Computed values

When TaHf₃Si₃Ge (space group Pm) is calculated with PET-MAD-S 1.6 (machine-learned potential), the compression modulus is 154 GPa. We ran PBE on Ti₂NiSn (space group Ama2) and found that its cell volume per atom is 16.6 Å³ per atom. When Ag₃Cu₃Sn₂ (space group Pmm2) (at 10 GPa) is calculated with PBEsol, the DOS within ~0.2 eV of EF is 0.257 states/eV per atom. When Fe₂Ga₃Al₃ (space group P2/m) (+1.5% biaxial strain in the (001) plane, other dimensions held) is calculated with PBE, the average nearest-neighbor distance ⟨dNN⟩ is 2.400 Å, the d_min(Fe–first shell) is 2.376 Å and the longest center-to-vertex distance in the Fe coordination polyhedron is 2.800 Å. When Ba₂TiSnO₆ (space group P4/mmm) (-0.75% biaxial strain in the (110) plane) is calculated with PBEsol, the cell volume per atom is 13.3 Å³ per atom. When Sr3Fe2O5 (space group Immm) (-1% biaxial strain in the (001) plane) is calculated with PBEsol, the longest center-to-vertex distance in the Fe coordination polyhedron is 1.922 Å and the εzz (z normal to the (001) plane) is 0.562 %. When GaAlSbAs (space group R3m) is calculated with LDA, the stiffness matrix element C13 is 31.35 GPa, the stiffness matrix element C33 is 129.1 GPa, the stiffness matrix element C44 is 33.17 GPa, the Hill-averaged Poisson ratio is 0.252, the empirically estimated Vickers hardness is 5.759 GPa and the polycrystalline longitudinal sound velocity is 4.864 km/s. When Ba₃Hf₂SnO₉ (space group P4/mmm) is calculated with PBE, the reciprocal of the direction-averaged inverse hole effective mass is 1.176 m₀. We ran PBEsol on manganosite (MnO) (remark: not the ground state) and found that its cell volume per atom is 10.2 Å³ per atom. Measurements on MnO (Fm-3m) find a volume of 10.97 Å³/atom (diffraction). When MoCo₂ (space group Fd-3m) is calculated with PBEsol, the magnetic moment per atom is 0.40 Bohr magnetons per atom. When a two-dimensional crystal of NaNbCl₆ (-3% biaxial strain in its plane) is calculated with r2SCAN+D3(BJ)-ATM, the valence band maximum below the vacuum level is 7.91 eV. When C (space group Fmmm) (+2% uniaxial strain along [100]) is calculated with GFN1-xTB (tight binding) (remark: without LO-TO splitting), the top zone-centre optical mode is 1471 cm^-1. Measurements on C (Fmmm) find a highest zone-centre phonon of 1584 cm⁻¹ (nanostructure, Raman). When a sheet of Na2H6SnO6 is calculated with PBE, the computed VBM–CBM gap is 4.20 eV. We ran SevenNet-0 (machine-learned potential) on VMnNi₆ (space group Pmm2) and found that its cell volume per atom is 11.1 Å³ per atom. We ran PBEsol on RhPd (space group P4/mmm) and found that its ρ is 12.32 g/cm3, its average nearest-neighbor distance ⟨dNN⟩ is 2.708 Å, its cell parameter a is 2.722 Å, its c-axis length is 3.810 Å and its mean distance between the rhodium site and the 12 closest atoms is 2.712 Å. We ran PET-OMAD-S (machine-learned potential) on Nb₂MoGe₂Si₄ (space group Cm) and found that its wavenumber of the lowest-lying optical phonon at the Brillouin zone centre (negative if imaginary) is 137.4 cm^-1. We ran PBE on L12 ScIn₃ and found that its DOS within ~0.2 eV of EF is 0.498 states/eV per atom, its shear modulus (VRH average) is 22.46 GPa, its E_VRH is 59.64 GPa, its stiffness matrix element C11 is 89.59 GPa, its stiffness matrix element C12 is 41.73 GPa and its stiffness matrix element C44 is 21.53 GPa. When Cu₂ScAlO₄ (space group P-3m1) is calculated with PBE (remark: doubtful), the reciprocal of the direction-averaged inverse hole effective mass is 2.191 m₀, the stiffness matrix element C11 is 214.4 GPa, the stiffness matrix element C12 is 74.85 GPa, the Hill-averaged Poisson ratio is 0.335 and the polycrystalline longitudinal sound velocity is 6.850 km/s. We ran PBE0@PBE on a two-dimensional crystal of In₆Se₅S (-1% biaxial strain in its plane) (remark: doubtful) and found that its electron affinity is 3.73 eV. We ran r2SCAN on ilmenite AgSbO3 (space group R-3) and found that its cell volume per atom is 13.8 Å³ per atom. In experiments on AgSbO3 (Fd-3m), the volume is 13.44 Å³/atom (298 K, diffraction). We ran r2SCAN on PbSrNb₂O₆ (space group P4/mmm) (-2.4% biaxial strain in the (001) plane) and found that its computed VBM–CBM gap is 0.00 eV. When a sheet of P2Te2Se is calculated with HSE06, the computed smallest direct gap is 1.057 eV. When hcp Ru (space group P63/mmc) (-1% biaxial strain in the (0001) plane) is calculated with EAM (force field), the wavenumber of the lowest-lying optical phonon at the Brillouin zone centre (negative if imaginary) is 150.0 cm^-1. We ran PBE on CoPt₂Ni (space group Pmm2) and found that its cell volume per atom is 13.5 Å³ per atom.